Simulation summary

Cd₃S₂Se in R3m by MACE-MPA-0 (machine-learned potential) → volume 27.6 Å³ per atom
ordered Ba₂Sb₀.₅As₀.₅ in P4/mmm, on the lattice of Sr4SbAs by r²SCAN → mean distance to the nearest neighbour 3.252 Å, mean distance from the Ba site to its 10 nearest neighbours 3.610 Å
ordered TaGe₀.₅Si₁.₅ in P4mm by r2SCAN+SOC → density of states within about 0.2 eV of the Fermi level 0.252 states/eV per atom
AlCo₆P₄ in P-6m2 by r2SCAN+rVV10 → energy of formation -0.49 eV per atom
In₂GaAlSb₃P in P1 by PBEsol → shear modulus (Hill average) 27.84 GPa, Young's modulus (Hill average) 71.11 GPa, highest zone-centre vibration of the computed cell 386.9 cm⁻¹, energy of mixing from In2GaAlP4 and In2GaAlSb4 in the I-4 structure 22.40 meV/atom, Poisson's ratio (Hill average) 0.277, Vickers hardness (empirical estimate) 4.203 GPa
TaZrCrRu in P4mm by r2SCAN+SOC → net moment 0.20 μB per atom
Zn2TiSe2S2 in Fmm2 by PBEsol (remark: without LO-TO splitting) → top optical phonon 414 cm⁻¹
HfRhPdAg in Pmmm by r²SCAN → density 12.83 g/cm³, mean distance to the nearest neighbour 2.743 Å, lattice constant a 3.707 Å, lattice constant b 4.044 Å, lattice constant c 4.281 Å, mean distance from the Hf site to its 12 nearest neighbours 2.840 Å
zinc-blende CdTe in F-43m, -1% biaxial strain in the (110) plane by r²SCAN → calculated band gap 1.16 eV [lab value: unstrained CdTe (F-43m): band gap = 1.45 eV (bulk)]
ordered CuS₀.₅Te₀.₅ in I-42d by SCAN → density of states within about 0.2 eV of the Fermi level 0.646 states/eV per atom
IrAg2Co3 in P2/m by r²SCAN → mean distance from the Co site to its first shell of neighbours 2.647 Å
BaHfIrAl in F-43m by PBEsol (remark: doubtful: two programs disagree under PBEsol) → calculated band gap 0.00 eV
Ga₂AlP₂N in Cm by LDA (remark: without LO-TO splitting) → top optical phonon 686 cm⁻¹
NiPdO₂ in I4₁22 by r2SCAN+rVV10 (remark: doubtful: it includes the strain energy of another functional's geometry) → energy of mixing from PdO and NiO in the P42/mmc structure 24.95 meV/atom
rutile SnO₂ in P4₂/mnm, +1.5% biaxial strain in the (100) plane by ωB97X → calculated band gap 7.63 eV [lab value: SnO2 (P42/mnm): band gap = 3.5 eV (n-type electrode)]
Ti₃NiN in Cmcm by PBEsol → energy of formation -1.07 eV per atom
post-perovskite MgGeO₃, +1% biaxial strain in the (100) plane, other dimensions held by r²SCAN (remark: without LO-TO splitting) → top optical phonon 729 cm⁻¹ [lab value: unstrained MgGeO3 (R-3): highest zone-centre phonon = 722 cm⁻¹ (powder, Raman and infrared spectroscopy)]
ZrAgGe₂ in P4/nmm by LDA → volume 17.1 Å³ per atom
BaLaPd₂P₂ in P-3m1 by r²SCAN → volume 22.8 Å³ per atom
TaPt₂S₃Se₃ in P3m1 by r2SCAN+D3(BJ) → density of states within about 0.2 eV of the Fermi level 0.242 states/eV per atom
BaPb₂SnTe₄ in P2/m by DD-RSH-CAM → calculated smallest direct gap 0.944 eV
Nb3WCN2 in Imm2 by PBEsol → energy of formation -0.80 eV per atom
In2CdF4 in I4/mmm by rVV10 (remark: without LO-TO splitting) → top optical phonon 347 cm⁻¹
Ge3Si7 in Imm2, +1% uniaxial strain along [010], other dimensions held by HSE06 → calculated smallest direct gap 0.956 eV, energy relative to the unstrained cell 1.197 meV/atom, uniaxial stress, positive in tension 1.821 GPa
Ti₂Te in P6₃/mmc by HSE06 → volume 19.7 Å³ per atom
CsSbO₂ in C2/c by PBEsol → energy of formation -1.54 eV per atom
VWAl in Cmcm by PBEsol → bulk modulus 206 GPa
MgNb2O6 in C2/m by MACE-MPA-0 (machine-learned potential) → volume 13.0 Å³ per atom [lab value: MgNb2O6 (Pbcn): volume = 11.31 Å³/atom (diffraction)]
1T-TiTe₂ by GW (G0W0 from PBEsol) → density of states within about 0.2 eV of the Fermi level 0.350 states/eV per atom, mean Fermi velocity 4.129 10⁵ m/s
Ag₂CoSn in P6₃/mmc, on the lattice of Mg2CoSn by PBEsol+DMFT → largest lasting moment of a d shell in the paramagnet 0.723 μB, largest instantaneous moment of a d shell 1.494 μB, mass enhancement of the quasiparticles 2.123
TiMo₂Si₂C₅ in R3m by r²SCAN (remark: without LO-TO splitting) → top optical phonon 788 cm⁻¹
ZnCd₂Se₃ in Cc by r²SCAN → calculated smallest direct gap 1.231 eV [lab value: ZnCd2Se3 (alloy, P63mc): band gap = 1.99 eV (295 K, photoluminescence)]